Computed values

PdHgCs2F6 (space group I4/mmm, No. 139), nonmagnetic calculation by DFT (r2SCAN) => formation energy from the elements -2.2 eV per atom
CsO2 (space group Immm) by r²SCAN+U => formation energy from the elements -1.1 eV per atom [experiment: CsO2 (I4/mmm): formation enthalpy = -286 kJ/mol (298 K, Kubaschewski thermochemical tables)]
MoCrNa2O4 (space group R-3m, No. 166) by r²SCAN+U => formation energy from the elements -2.1 eV per atom
Be3O2F2 (space group Cmc21, No. 36) by DFT (r2SCAN) => formation energy from the elements -3.2 eV per atom
TlMnO3 (space group Pnma) by r²SCAN+U => formation energy from the elements -1.4 eV per atom
Rh4Mn5Te4 (space group P-43m, No. 215) by r²SCAN+rVV10 => formation energy from the elements -0.4 eV per atom
CoRe2O8 (space group P-3m1) by r²SCAN+U => formation energy from the elements -1.8 eV per atom
CoMgH3 (space group Pnma, No. 62) by DFT (r2SCAN) => formation energy from the elements -0.2 eV per atom
Sc2CdTl2Te5 (space group P3m1, No. 156) by hybrid DFT (HSE06) => formation energy from the elements -1.0 eV per atom
Rh2BaSb2 (space group I4/mmm, No. 139), nonmagnetic calculation by DFT (r2SCAN) => formation energy from the elements -0.8 eV per atom
SnI2F2 (space group I4/mmm) by r²SCAN+rVV10 => formation energy from the elements -1.5 eV per atom
TiAgO2F (space group I212121, No. 24) by HSE06+D3 => formation energy from the elements -2.3 eV per atom
Zn2Ir4CaGe2 (space group I4mm, No. 107) by DFT (r2SCAN) => formation energy from the elements -0.4 eV per atom
AlMg4SbTe4 (space group R3m, No. 160) by DFT (r2SCAN) => formation energy from the elements -0.9 eV per atom
SnInPt (space group F-43m, No. 216) by DFT (r2SCAN) => formation energy from the elements -0.6 eV per atom
KBe2BO3F2 (space group R32, No. 155) by DFT (PBEsol) => formation energy from the elements -2.9 eV per atom
Sr2SI2 (space group P-3m1, No. 164) by DFT (r2SCAN) => formation energy from the elements -2.1 eV per atom
Bi3Ca4Cs (space group P4/mmm, No. 123) by r²SCAN+rVV10 => formation energy from the elements -0.9 eV per atom
BeNa2B2O5 (space group C2/c, No. 15) by DFT (PBE) => formation energy from the elements -2.4 eV per atom
Lu3TbC2F2 (space group R3m, No. 160) by DFT (r2SCAN) => formation energy from the elements -1.8 eV per atom
U2KSe6 (space group Immm, No. 71) by DFT (PBE) => formation energy from the elements -1.1 eV per atom
IrFeGe (space group F-43m, No. 216) by DFT (PBE) => formation energy from the elements -0.1 eV per atom
P (space group Pm-3m) by DFT (LDA) => formation energy from the elements 0.0 eV per atom [experiment: P (red): formation enthalpy = -18.4 kJ/mol (298 K, relative to white P)]
tetragonal AgI by r²SCAN+D4 => formation energy from the elements -0.3 eV per atom [experiment: AgI (phase not stated): formation enthalpy = -62 kJ/mol (298 K)]
Ir2ZnS4 (space group Fd-3m, No. 227) by r²SCAN+rVV10 => formation energy from the elements -0.6 eV per atom
PdCu2Cl4 (space group P21/c, No. 14) by r²SCAN+rVV10 => formation energy from the elements -0.7 eV per atom
Ti4CrRbO10 (space group Cm, No. 8) by DFT (r2SCAN) => formation energy from the elements -3.0 eV per atom
In5Ni3Cs2 (space group R-3m, No. 166) by DFT (r2SCAN) => formation energy from the elements -0.2 eV per atom
FeCoLiO4 (space group Cm, No. 8) by DFT (r2SCAN) => formation energy from the elements -1.6 eV per atom
ULiO3 (space group Cmcm, No. 63) by DFT (r2SCAN) => formation energy from the elements -3.1 eV per atom [experiment: ULiO3 (R3c): formation enthalpy = -1522.3 kJ/mol, or -3.1555 eV/atom (298.15 K, solution calorimetry)]
Rb8O2Br6 (space group I4/mmm, No. 139) by r²SCAN+rVV10 => formation energy from the elements -1.8 eV per atom
Fe2Li3O5 (space group C2/m, No. 12) by r²SCAN+U => formation energy from the elements -1.9 eV per atom